Crystal	Symmetry	System	Functional	Remark	Formation energy per atom [eV/atom]	measured
LaY2TiO6	P3m1	-	PBEsol	-	-3.30	-
Ti4MnAs	P4/mcc	-	PBE	-	-0.37	-
Sn3CuO4	P4mm	-	LDA	doubtful	-1.33	-
Lu3Si2F	P-4m2	-	r2SCAN	doubtful: it includes the strain energy of another functional's geometry	-1.18	-
Sr2HfZrO6	P4/mmm	-	PBE	-	-3.32	-
Pb4C3Ge	P3m1	-	rev-vdW-DF2	-	1.26	-
ErNi10Si2	P4/nmm	-	PBE	-	-0.45	-
BaCaTi2O6	P4mm	-	SevenNet-l3i5 (machine-learned potential)	-	-3.09	-
FeCu4	R-3m	-	r2SCAN	doubtful: it includes the strain energy of another functional's geometry	0.08	-
Zr3SSe2Te3	-	two-dimensional crystal	PBEsol	doubtful: it includes the strain energy of another functional's geometry	-1.15	-
ZrTiAs2	P3m1	P3m1 order with 32% unlike pairs	PET-OMat-S (machine-learned potential)	-	-1.02	-
Ga5AlP3As3	Pmm2	-	revPBE	doubtful: it includes the strain energy of another functional's geometry	-0.37	-
zinc germanium nitride (ZnGeN2)	P21/c	-	PBE+D3(BJ)	doubtful: it includes the strain energy of another functional's geometry	-0.15	-
SnSiO4	I41md	-	SevenNet-0+D3(BJ) (machine-learned potential)	-	-2.14	-
BaSrTi2O6	Fm-3m	-	PBEsol	doubtful: it includes the strain energy of another functional's geometry	-3.20	-
Ba2PbRuO6	C2/m	-	PBE	-	-1.66	-
TiO2	P3121	-	SevenNet-0 (machine-learned potential)	-	-3.05	TiO2 (P42/mnm): formation enthalpy = -943.9 kJ/mol, or -3.261 eV/atom (298 K, CODATA review of thermochemical data)
RbO	F-43m	-	WC	-	-0.46	Rb2O2 (Immm): formation enthalpy = -472 kJ/mol (298 K)
Ba2TiSnO6	Fm-3m	-	AM05	-	-2.74	-
Sr2CaTa3O9	P4/mmm	-	MACE-MPA-0 (machine-learned potential)	-	-2.98	-
Ag3Pd3Sb2	I-4m2	-	AM05	doubtful: it includes the strain energy of another functional's geometry	-0.20	-
D019 V3Sn	P63/mmc	-	PET-OMat-S (machine-learned potential)	-	-0.04	V3Sn (cubic, Pm-3n): formation enthalpy = -66.9 kJ/mol (298 K)
Sb3GaPAs3	Pmm2	-	PET-OMAD-S (machine-learned potential)	-	0.00	-
Pt4SiGe3	R3	-	r2SCAN	doubtful: it includes the strain energy of another functional's geometry	-0.35	-